Computed values

Calculations on tetragonal nickel aluminum silicide (Ni2AlSi3) [P-4m2, no. 115] with r2SCAN yield a cell volume per atom of 13.2 Å^3/atom. With r2SCAN, we obtain for trigonal hafnium zirconium nitride (Hf2ZrN2) [P-3c1, no. 165] a cell volume per atom of 14.0 Å^3/atom. With r2SCAN, we obtain for cubic Sc-Ir-Al compound ScIr2Al [Fm-3m, no. 225] a cell volume per atom of 14.9 Å^3/atom. With HSE06, we obtain for monoclinic potassium copper thorium sulfide (K2Cu2ThS4) [C2/m, no. 12] a cell volume per atom of 23.4 Å^3/atom. With r2SCAN, we obtain for tetragonal BeGeSb2 [I-42d, no. 122] a cell volume per atom of 25.4 Å^3/atom. Calculations on tetragonal Y-Ru-Ga compound Y2Ru5Ga9 [I4/mmm, no. 139] with r2SCAN yield a cell volume per atom of 15.7 Å^3/atom. Calculations on hexagonal Ho-Mg-Ni compound HoMgNi [P-62m, no. 189] with r2SCAN yield a cell volume per atom of 19.5 Å^3/atom. With r2SCANh, we obtain for Al15C8SbS8 [C2] a cell volume per atom of 15.5 Å^3/atom. Calculations on Al2MoO6 [P42/mnm] with r2SCAN+U yield a cell volume per atom of 9.6 Å^3/atom. With r2SCAN, we obtain for monoclinic LiBa3Zn4ScSi4TeO20 [C2, no. 5] a cell volume per atom of 13.4 Å^3/atom. Calculations on orthorhombic zirconium antimonide (ZrSb) [Cmcm, no. 63] with r2SCAN yield a cell volume per atom of 23.8 Å^3/atom. Calculations on tetragonal copper indium gallium sulfide (Cu2InGaS4) [I-42m, no. 121] with r2SCAN yield a cell volume per atom of 19.8 Å^3/atom. Experimentally, Ag2In2GeSe6 (Cc) has a volume of 25.76 Å³/atom (diffraction). With r2SCAN, we obtain for monoclinic Ag2In2GeSe6 [Cc, no. 9] a cell volume per atom of 26.9 Å^3/atom. Calculations on tetragonal Ga2SiSe [I-42d, no. 122] with r2SCAN yield a cell volume per atom of 23.1 Å^3/atom. With HSE06, we obtain for tetragonal tantalum niobium oxide (TaNb2O6) [P4_2/mnm, no. 136] a cell volume per atom of 11.8 Å^3/atom. With HSE06, we obtain for hexagonal Ga4GeC4 [P6_3mc, no. 186] a cell volume per atom of 12.2 Å^3/atom. Calculations on orthorhombic Sc5As2S [Pnma, no. 62] with r2SCAN+rVV10 yield a cell volume per atom of 18.8 Å^3/atom. Calculations on monoclinic Mg-Ga-Sn compound Mg5GaSn [C2/m, no. 12] with r2SCAN yield a cell volume per atom of 21.5 Å^3/atom. In experiments on La5Si4 (P41212), the volume is 27.78 Å³/atom (diffraction). Calculations on tetragonal lanthanum silicide (La5Si4) [P4_12_12, no. 92] with r2SCAN yield a cell volume per atom of 28.4 Å^3/atom. With r2SCAN, we obtain for Sc2In2N [R-3m] a cell volume per atom of 19.0 Å^3/atom. With r2SCAN, we obtain for rhombohedral Y4Hf4ON7 [R3m, no. 160] (non-spin-polarized) a cell volume per atom of 12.8 Å^3/atom. Calculations on Ho3GeSe2 [Immm] (no spin) with r2SCAN+rVV10 yield a cell volume per atom of 23.6 Å^3/atom. With r2SCAN+rVV10, we obtain for ScInTe3 [R3m] a cell volume per atom of 34.5 Å^3/atom. With r2SCANh, we obtain for Sr23Sn4VO32 [Cmmm] a cell volume per atom of 17.0 Å^3/atom. With r2SCAN+rVV10, we obtain for orthorhombic sodium platinum antimonide (Na2PtSb2) [Cmmm, no. 65] a cell volume per atom of 26.4 Å^3/atom. With r2SCAN+rVV10, we obtain for monoclinic niobium carbide (Nb10C7) [C2/m, no. 12] a cell volume per atom of 12.9 Å^3/atom. With r2SCAN+rVV10, we obtain for monoclinic CuCrP2Te6 [C2, no. 5] a cell volume per atom of 27.7 Å^3/atom. With r2SCAN+U, we obtain for tetragonal nickel rhodium oxide (NiRh2O4) [I4_1md, no. 109] a cell volume per atom of 11.0 Å^3/atom. Calculations on trigonal In24HfSi23O72 [P312, no. 149] (non-spin-polarized) with r2SCAN yield a cell volume per atom of 13.5 Å^3/atom. With r2SCAN, we obtain for monoclinic zirconium titanium carbide (ZrTi5C3) [C2/m, no. 12] a cell volume per atom of 13.8 Å^3/atom. In experiments on Ca3Ag2Al7 (R-3m), the volume is 20.31 Å³/atom (diffraction). Calculations on rhombohedral Ca-Ag-Al compound Ca3Ag2Al7 [R-3m, no. 166] with r2SCAN yield a cell volume per atom of 20.2 Å^3/atom. Calculations on orthorhombic Ti-Ta-W compound TiTa4W3 [Pmmm, no. 47] with r2SCAN yield a cell volume per atom of 16.9 Å^3/atom.